Computed values

Q: What does AM05 give for LiLu2NbO6 (R3)?
A: The volume is 12.7 Å3/atom.

Q: What does LDA give for Sc2CuPd (Fm-3m)?
A: The volume is 16.4 Å3/atom.

Q: What does r²SCAN give for Ga2AlN2P (Imm2) (+1.5% biaxial strain in the (100) plane)?
A: The volume is 14.1 Å3/atom.

Task: estimate the r²SCAN result for chalcopyrite CdSiP2 (uniaxially strained by +1% along [100]).
Answer: volume 21.3 Å3/atom

Q: What does MACE-MPA-0 (machine-learned potential) give for stannite Ag2CdGeSe4?
A: The volume is 27.5 Å3/atom.

Task: estimate the HSE result for Ta8MnMo (P-1) (at 7.5 GPa).
Answer: volume 16.6 Å3/atom

Q: What does r²SCAN+SOC give for Sn5GeSi3C (Cm) (at 1 GPa)?
A: The volume is 24.5 Å3/atom.

Q: What does r²SCAN-L give for Na2SiSeO6 (R3) (biaxial ε∥ = +2.25%, (11-20) plane)?
A: The volume is 10.9 Å3/atom.

Q: What does r²SCAN give for ordered In0.5Ga0.5P0.25Sb0.75 (Cm) (at 3 GPa)?
A: The volume is 28.0 Å3/atom.

Q: What does HSE give for Fe6Ga2C (P4/mmm)?
A: The volume is 12.2 Å3/atom.

Task: estimate the GGA-PBEsol result for Ru2PtNi (P4mm).
Answer: volume 13.1 Å3/atom

Q: What does N12 give for ordered In0.5Al0.5P (P3m1)?
A: The volume is 22.2 Å3/atom.

Task: estimate the vdW-DF result for Cs2Ca2AsBi (P4mm).
Answer: volume 42.9 Å3/atom

Task: estimate the WC result for KInCl3 (R3).
Answer: volume 31.1 Å3/atom

Task: estimate the MACE-MPA-0 (machine-learned potential) result for Ti3V2WRh3Ga3 (Imm2).
Answer: volume 14.4 Å3/atom

In experiments on unstrained BiVO4 (Pbcn), the volume is 13.44 Å³/atom (diffraction).
Task: estimate the r²SCAN+D3(BJ)-ATM result for tetragonal scheelite BiVO4 (biaxial ε∥ = -1%, (001) plane).
Answer: volume 12.5 Å3/atom

Q: What does PET-OMAD-S (machine-learned potential) give for ScAl2Si2 (P-3m1)?
A: The volume is 18.1 Å3/atom.

Task: estimate the PET-OMat-S (machine-learned potential) result for ordered AuSn0.5Ge0.5Te2 (Fmm2).
Answer: volume 33.2 Å3/atom

Task: estimate the r²SCAN+D3(BJ)-ATM result for Ba2CaTaS6 (C2/m).
Answer: volume 25.5 Å3/atom

Task: estimate the LDA result for ordered ZnS0.4Se0.6 (I-4m2).
Answer: volume 20.5 Å3/atom

Q: What does r²SCAN+D3(BJ) give for VClBr3 (Pmn21) (at 1 GPa)?
A: The volume is 29.7 Å3/atom.

In the lab, Mg3BN3 (P63/mmc) shows a volume of 12.46 Å³/atom (diffraction).
Q: What does WC give for Mg3BN3 (P4/mmm) (Pmmm initial structure)?
A: The volume is 10.9 Å3/atom.

Task: estimate the GGA-PBEsol result for Li5PS (P4/mmm) (+0.8% uniaxial strain along [001]).
Answer: volume 13.9 Å3/atom

Experimentally, TiN (Fm-3m) has a volume of 9.51 Å³/atom (diffraction).
Task: estimate the SCAN result for rock salt TiN (Fm-3m).
Answer: volume 9.5 Å3/atom